Simulation summary

## W$_{2}$Mo$_{2}$NbCrC$_{6}$ (Cm, No. 8), -3.6% (001) biaxial strain
hybrid DFT (HSE06) results
calculated band gap: 0.00 eV

## Be$_{2}$Zn$_{2}$STe$_{3}$ (R3m, No. 160)
DFT (PBEsol) results
mean electron effective mass: 0.18 electron masses

## Ca$_{2}$PtO$_{4}$ (Cmmm, No. 65)
WC results
formation energy: -2.27 eV per atom

## Ba$_{3}$CaRu$_{2}$S$_{9}$ (P$\bar{3}$m1, No. 164)
OFR2 results
formation energy: -1.19 eV per atom

## CoGa2O6 (Pnnm), spins alternating (001) planes
hybrid DFT (HSE06) results
calculated band gap: 0.65 eV

## HfRuSi (P$\bar{6}$2m, No. 189)
SCAN results
density of states within about 0.2 eV of the Fermi level: 0.396 states/eV per atom

## In$_{6}$Al$_{3}$GaP$_{10}$ (Pm, No. 6), -4.5% (100) biaxial strain
r2SCANh results
calculated smallest direct gap: 1.819 eV

## Nb3Mo2Cu2 (R3m)
DFT (PBEsol) results
formation energy: 0.33 eV per atom

## BaRhO$_{6}$I (P312, No. 149)
hybrid DFT (HSE06) results
lattice constant c: 5.788 Å
density: 5.659 g/cm³
shortest distance from Ba to its first shell of neighbours: 2.671 Å
longest distance from Ba to its first shell of neighbours: 2.671 Å

## HfNi$_{6}$Ge$_{6}$ (P6/mmm, No. 191), -0.75% (0001) biaxial strain
DFT (r2SCAN) results
strain normal to the (0001) plane: 0.394 %

## MgSc$_{2}$HfO (P4/mmm, No. 123)
DFT (r2SCAN) results
volume: 17.7 Å³ per atom

## chalcopyrite copper gallium sulfide, (110) in-plane biaxial strain of -3.6%, no out-of-plane cell relaxation
hybrid DFT (HSE06) results
calculated smallest direct gap: 2.523 eV
observed: unstrained CuGaS2 (chalcopyrite, I-42d): band gap 2.4 eV

## C$_{20}$H$_{14}$N$_{2}$O$_{8}$ (P$\bar{1}$, No. 2)
r2SCAN+D4 results
calculated smallest direct gap: 1.143 eV

## MnSn$_{6}$ (Cmcm, No. 63), P = 1 GPa
SevenNet-l3i5 (machine-learned potential) results
volume: 24.9 Å³ per atom

## MoRh$_{3}$Co$_{2}$ (P$\bar{6}$m2, No. 187)
DFT (PBEsol) results
density of states within about 0.2 eV of the Fermi level: 0.947 states/eV per atom
spin polarisation near the Fermi level: -22.64 %
largest spin moment on one atom: 1.765 μB

## Zr$_{3}$PtNiCuAl$_{3}$ (P$\bar{6}$, No. 174)
mBEEF results
volume: 16.5 Å³ per atom